Calculated properties

formula, symmetry, system, expt., functional, remark, result
CuInSSe(11-20) slab, P3m1, 6.0 Å film, -, WC, -, conduction band minimum below the vacuum level 4.63 eV
PtNiSi2(010) slab, Pmc2_1, 11.7 Å film, -, DFT (PBE), -, surface energy 1.96 J/m2
CoNiCu2, I-4m2, "iron atom occupying a cobalt lattice site, 20% Fe", -, DFT (PBEsol), -, lattice parameter a 3.537 Å; c 6.973 Å; mean distance between the dopant and its 12 nearest neighbours 2.494 Å; per-atom volume change ΔV/V_0 0.508 %
ZrSn3S4Se4, P3m1, "antimony atom occupying a sulfur lattice site (site 1 of 4), 1 in 12", -, DFT-LDA, "doubtful: the moment doesn't fit the electron count, so bands are partly filled on this k-mesh", total spin moment per cell 0.692 μ_B; largest atomic spin magnetic moment 0.183 μ_B
manganese bismuthide (MnBi), P6_3/mmc, "(11-20) surface plane, 4.1 Å film", -, DFT-LDA, doubtful, density of electronic states g(E) within roughly 0.2 eV on either side of the Fermi level 0.682 states/eV per atom
wurtzite zinc(II) sulfide(10-10) slab, P6_3mc, 9.8 Å film, ZnS (phase not stated): ionisation energy 7.5 eV (photothreshold), DFT (PBEsol), -, ionization energy 5.96 eV
IrNi2Cu, Pmmm, -, -, WC, -, total magnetic moment per atom 0.12 μ_B/atom
Ba3SSe2, P-6m2, "neutral Ba vacancy (site 2 of 4), 36-atom cell, from the pure elements", -, SevenNet-l3i5 (machine-learned potential), -, formation energy E_f 4.74 eV
indium(II) sulfide (InS), P6_3/mmc, -, InS (Pnnm): volume 23.29 Å³/atom (diffraction), DFT-LDA, -, mean atomic volume 25.2 Å3/atom
BP, P63/mmc, -, "BP (cubic, F-43m): density 2.97 g/cm³ (theoretical density)", rev-vdW-DF2, -, lattice parameter a 3.212 Å; c 7.143 Å; volumetric mass density 2.174 g/cm³; ⟨d_NN⟩ 1.855 Å; avg. interlayer spacing 3.572 Å
scrutinyite (plumbic oxide), -, "(100) surface plane, 5.1 Å film", -, PET-OMat-S+D3(BJ) (machine-learned potential), -, surface energy 1.21 J/m2
Pb4S3Se, R-3m, "neutral Se-on-S antisite (site 1 of 2), 32-atom cell, from the pure elements", -, DFT (PBE), -, formation energy E_f 0.03 eV
Li2Sb2SeS3, Pm, -, -, PW91, -, mean atomic volume 22.9 Å3/atom
CsCNS, Pnma, "boron atom occupying a carbon lattice site, 1 in 8", -, r2SCAN meta-GGA, -, lattice parameter a 8.068 Å; unit-cell edge length b 6.307 Å; c 8.418 Å; d_avg (doped site to nearest atom) 1.319 Å; per-atom volume change ΔV/V_0 0.251 %
YTaBr3Cl5, P1, -, -, DFT-LDA, -, formation enthalpy -1.77 eV per atom
Ti6MoWC2N2, C2, -, -, DFT (PBE), -, density of electronic states g(E) within roughly 0.4 eV on either side of the Fermi level 0.528 states/eV per atom; ΔE_mix vs. Imm2 Ti3WCN and Imm2 Ti3MoCN -0.476 meV atom⁻¹
trigonal Te, P3121, -, volume 33.99 Å³/atom (diffraction), CHGNet 0.3.0 (machine-learned potential), doubtful: it relaxed to a cell whose proportions differ from the given one's by over 8%, mean atomic volume 38.3 Å3/atom
SnGeO4, Immm, -, -, rigid-ion Morse (force field), -, mean atomic volume 10.7 Å3/atom
Nb3Zr2N5, C2/m, -, -, DFT (PBE), -, density of electronic states g(E) within roughly 0.4 eV on either side of the Fermi level 0.396 states/eV per atom
TiNbO4(100) slab, I-4m2, 5.9 Å film, -, r2SCAN+rVV10, doubtful: it includes the strain energy of another functional's geometry, surface energy 1.07 J/m2
YAgSi(10-10) slab, P-62m, 12.0 Å film, -, DFT (PBE), doubtful, density of electronic states g(E) within roughly 0.2 eV on either side of the Fermi level 0.244 states/eV per atom
Ag2CuAl2, -, "(001) slab, about 9 Å thick ({110} on the underlying tetragonal axes), with Au for the outermost Ag", -, DFT (PBE), -, workfunction 4.46 eV
AgLiTa2O6, R3, "magnesium atom occupying a lithium lattice site, 1 in 4", -, DFT (PBE), -, lattice parameter a 5.409 Å; c 14.04 Å; mean distance between the dopant and its 6 nearest neighbours 2.181 Å; per-atom volume change ΔV/V_0 -0.224 %
HfTiN2, P4/mmm, "phosphorus atom occupying a nitrogen lattice site (next to 2 Hf and 4 Ti), 12.5% P", -, DFT (PBEsol), -, density of electronic states g(E) within roughly 0.4 eV on either side of the Fermi level 0.300 states/eV per atom